Benchmark for POBr3 (Pnma)

Formation energy: expt.: -458.6 kJ/mol, or -0.9506 eV/atom (formation enthalpy, 298.15 K); -109.6 kcal/mol, or -0.9505 eV/atom (formation enthalpy, 298 K) | calculated: HSE06+D3 -0.819 eV/atom; r2SCAN+rVV10 -0.852 eV/atom; r2SCAN+D4 -0.859 eV/atom
Volume: expt.: 29.13 Å³/atom (diffraction) | calculated: r2SCAN+rVV10 27.25 Å³/atom; HSE06+D3 27.34 Å³/atom; r2SCAN+D4 28.08 Å³/atom